Calculated properties

- RhCo$_2$Ni in I4/mmm, (100) facet, 7.1 Å film: vdW-DF2 net spin moment 1.28 Bohr magnetons per atom
- CuFeAg2As2O8 in P-4, #81: r²SCAN net spin moment 0.36 Bohr magnetons per atom
- AgFeO$_2$, slab cut parallel to the (001) plane, about 10 Å thick (on the ordered crystal's own axes): GGA-PBEsol net spin moment 0.51 Bohr magnetons per atom
- GdGa2 in P6/mmm: LDA net spin moment 2.37 Bohr magnetons per atom
- CuV$_2$F$_{12}$ in P-1, isolated sheet, 1 layer: HSE06+D3(BJ) net spin moment 0.07 Bohr magnetons per atom
- HfFeIrGa in F-43m, (110) surface, 4.3 Å film: MS0 net spin moment 0.45 Bohr magnetons per atom
- USb in Pm-3m, (110) facet, 15.6 Å film: PBEsol+SOC net spin moment 1.30 Bohr magnetons per atom
- Ni$_5$Ge, slab cut parallel to the (100) plane, about 11 Å thick, with Co for the outermost Ni: HISS net spin moment 0.81 Bohr magnetons per atom
- VGe$_2$O$_6$ in C2/c: r²SCAN net spin moment 0.11 Bohr magnetons per atom
- FeIr$_5$In$_4$ in P4/mmm, (110) facet, 8.5 Å film: GGA-PBEsol net spin moment 0.38 Bohr magnetons per atom
- Co$_2$Pt$_2$NiAl in P4mm, (110) facet, 5.7 Å film: HSE03 net spin moment 0.89 Bohr magnetons per atom
- FeNb$_2$TeS$_5$ in Cm: rVV10 net spin moment 0.23 Bohr magnetons per atom
- Mn6Rh5Pd in Cmmm, (010) surface, 6.4 Å film: r²SCAN net spin moment 2.29 Bohr magnetons per atom
- Cs$_2$CuMnCl$_6$ in I4/mmm: HSE06 (remark: doubtful) net spin moment 0.40 Bohr magnetons per atom
- Y$_2$MnAsO$_8$ in I-4m2, (100) facet, 10.6 Å film: r²SCAN net spin moment 0.17 Bohr magnetons per atom
- Fe$_2$Co$_3$Ir$_7$ in Cmmm: optB88-vdW net spin moment 0.66 Bohr magnetons per atom
- Co$_4$PtNi$_2$ in R3m, (11-20) facet, 5.1 Å film: r²SCAN net spin moment 1.39 Bohr magnetons per atom
- RbCrVCl$_6$ in P312, (11-20) facet, 9.3 Å film: HSE12s net spin moment 0.67 Bohr magnetons per atom
- CeCuOS in P4/nmm: r²SCAN net spin moment 0.25 Bohr magnetons per atom
- CuSnO$_3$ in R-3: GGA-PBEsol net spin moment 0.20 Bohr magnetons per atom
- RaRhF6 in R-3m, (11-20) surface, 11.4 Å film: GGA-PBEsol net spin moment 0.12 Bohr magnetons per atom
- Tb$_2$Pd$_2$In in P4/mbm: r²SCAN net spin moment 2.44 Bohr magnetons per atom; vs experiment: saturation moment per atom = 3.82 μB (in a saturating field, 2 K, magnetisation up to 14 T along the easy c axis)
- MnAu6CdAg in Cm: GGA-PBEsol net spin moment 0.46 Bohr magnetons per atom
- AgLiMnAsTe$_4$ in I-4: r²SCAN+SOC net spin moment 0.51 Bohr magnetons per atom
- Rh$_4$CoNi$_5$ in C2/m: AM05 net spin moment 0.59 Bohr magnetons per atom
- TiMn$_2$O$_6$ in P-31m, (10-10) facet, 4.1 Å film: r²SCAN+rVV10 (remark: not the ground state) net spin moment 0.67 Bohr magnetons per atom
- Hf$_2$TiIrO$_8$ in Cmm2: HISS net spin moment 0.08 Bohr magnetons per atom
- CrPdP in P-62m, (10-10) facet, 5.5 Å film: rev-vdW-DF2+SOC net spin moment 1.09 Bohr magnetons per atom
- CrRu5 in Cm, (010) surface, 6.7 Å film: GGA-PBEsol (remark: doubtful) net spin moment 0.07 Bohr magnetons per atom
- FeAl in Imma, (001) surface, 8.2 Å film: GGA-PBEsol net spin moment 0.95 Bohr magnetons per atom
- Ru$_4$FeGa$_5$ in P4/mmm, (110) facet, 8.4 Å film: LDA net spin moment 0.22 Bohr magnetons per atom
- VWSn in I4/mmm, (110) surface, 8.9 Å film: HISS net spin moment 0.51 Bohr magnetons per atom